Calculated properties

GeSb2Se4 in R3m was studied in HSE03, where its calculated smallest direct gap equals 0.318 eV. A (010) slab of CoMo₃Ni₂Si₃ in Imm2, No. 44 (8.1 Å film) was studied in hybrid DFT (HSE06), where its calculated band gap equals 0.00 eV. Within hybrid DFT (HSE06), a neutral Al vacancy (V_Al) (site 2 of 4) in Al₇AsP₆ in Imm2, No. 44 (28-atom cell, from the pure elements) (remark: doubtful: it includes the strain energy of another functional's geometry) is found to have a defect formation energy of 6.01 eV. Within vdW-DF3-opt1, Ag2WSe4 in I-42m (remark: doubtful: it includes the strain energy of another functional's geometry) is found to have an energy of formation of -0.16 eV per atom. Within r²SCAN+D3(BJ), S₂Sc₅ in C2/c, No. 15 is found to have a density of states within about 0.4 eV of the Fermi level of 0.907 states/eV per atom. AgNbSe₃ in Cmcm, No. 63 was studied in DFT-PBEsol, where its bulk modulus equals 80 GPa. Within hybrid DFT (HSE06), a (001) slab of Ni₈Si₂Zn in Immm, No. 71 (5.3 Å film) is found to have a density of states within about 0.2 eV of the Fermi level of 0.163 states/eV per atom, a spin polarisation near the Fermi level of 65.59 % and a largest spin moment on one atom of 0.938 μB. Measurements on TlInTe2 (I4/mcm) find a = 8.494 Å. Within DFT (r2SCAN), tetragonal thallium indium telluride in I4/mcm, No. 140 is found to have a lattice constant a of 8.658 Å and a lattice constant c of 7.281 Å. Within DFT (LDA), a neutral Tl vacancy (V_Tl) (5-fold site) in O₅Se₂Tl₂ in P1, No. 1 (27-atom cell) is found to have a net spin moment of the cell of 0.991 μB and a largest spin moment on one atom of 0.287 μB. A nanosheet of ReSeTe in P-1, No. 2 (2 layers) was studied in rev-vdW-DF2, where its mean electron mass equals 1.50 electron masses. Measurements on Cd0.25Zn0.75O (alloy, P63mc) find a band gap of 2.46 eV (film, near-band-edge luminescence). A neutral Cd self-interstitial (Cdᵢ) in ordered Cd₀.₂₅Zn₀.₇₅O in P2₁, No. 4 (32-atom cell) was studied in DSH, where its calculated widest gap near the Fermi level equals 1.432 eV and its calculated gap between filled and empty levels equals 1.432 eV. O₁₂Se₄TeTi in P-1, No. 2 was studied in DFT (r2SCAN), where its density equals 4.183 g/cm³, its mean distance to the nearest neighbour equals 1.747 Å, its lattice constant a equals 4.817 Å, its lattice constant b equals 6.952 Å, its lattice constant c equals 8.623 Å and its mean distance from Te to its 6 nearest neighbours equals 2.161 Å. S substituting for N (site 2 of 2) in Ga7N2P2As3 in P1 (1 in 4) was studied in AM05 (remark: doubtful: it includes the strain energy of another functional's geometry), where its substitution energy equals -0.83 eV. A (10-10) slab of In₆MgSn₂ in P-3m1, No. 164 (9.0 Å film) was studied in LDA (VWN) (remark: doubtful: it includes the strain energy of another functional's geometry), where its surface energy equals 0.42 J/m². Within MS-PBEl, Si-site Rh (Rh_Si) in CsCl-type ruthenium monosilicide (1 in 16) is found to have a density of states within about 0.4 eV of the Fermi level of 0.208 states/eV per atom. N-site P (P_N) (site 1 of 2) in As₂In₅N₃ in R-3m, No. 166 (16.7% P) was studied in DFT (LDA), where its density of states within about 0.4 eV of the Fermi level equals 0.290 states/eV per atom. Within BEEF-vdW, a neutral Nb vacancy (Vac_Nb) (site 2 of 2) in N₆Nb₄TaV in R3, No. 146 (48-atom cell) is found to have a density of states within about 0.4 eV of the Fermi level of 0.308 states/eV per atom. In-site W (W_In) in delafossite copper indium oxide (1 in 7) was studied in DFT-PBEsol (remark: doubtful: the moment doesn't fit the electron count, so bands are partly filled on this k-mesh), where its net spin moment of the cell equals 2.032 μB and its largest spin moment on one atom equals 1.450 μB. Within BLYP, a (100) slab of Rh₂ScSi₂ in I4/mmm, No. 139 (7.9 Å film) is found to have a density of states within about 0.2 eV of the Fermi level of 0.545 states/eV per atom. The (110) surface of WTiO4 in I41md (7.1 Å film) was studied in PBEsol+DMFT, where its calculated band gap equals 0.00 eV. A neutral Sn vacancy (V_Sn) (site 2 of 3) in Sn₃Sr₂Zn₅ in P4mm, No. 99 (30-atom cell) was studied in MS-PBEl, where its density of states within about 0.4 eV of the Fermi level equals 0.327 states/eV per atom. Ti substituting for Ta (site 2 of 2) in HfTa2NbC4 in Pmm2 (1 in 8) was studied in HSE12, where its density of states within about 0.4 eV of the Fermi level equals 0.249 states/eV per atom. Within r²SCAN+D4, a neutral Sr vacancy (V_Sr) in AlBiO₆Sr₂ in I4/m, No. 87 (30-atom cell, from the pure elements) is found to have a defect formation energy of 10.08 eV. AlGdNi in P-62m, No. 189 was studied in v2-sregTM, where its density of states within about 0.4 eV of the Fermi level equals 0.724 states/eV per atom, its spin polarisation near the Fermi level equals 1.21 % and its largest spin moment on one atom equals 6.870 μB.